First-principles data

compound; symmetry; system; functional; average volume per atom [Å^3/atom]; measured
Mg₈ZnCdO₁₀; R3̄m; -; GGA-PBE; 10; -
CoCl₂; P3̄m1; -; vdW-DF-cx; 19; CoCl2 (R-3m): volume 21.09 Å³/atom (diffraction)
Pd; -; at 7.5 GPa; GGA-PBEsol; 14; Pd (Fm-3m) at ambient pressure: volume 14.75 Å³/atom (diffraction)
ZrTaTi₂Si₄; Pmmm; -1.2% (100) biaxial strain; PET-OMAD-S (machine-learned potential); 15; -
Ga₃PAs₂; Cc; +2.25% (010) biaxial strain; r²SCAN; 23; -
In3GaN4; Cm; +1.2% biaxial strain in the (100) plane; GGA-PBEsol; 15; -
Ga2AlN3; Cm; -; GGA-PBE; 11; -
Sc₂InGaO₆; R3; -; GGA-PBEsol; 11; -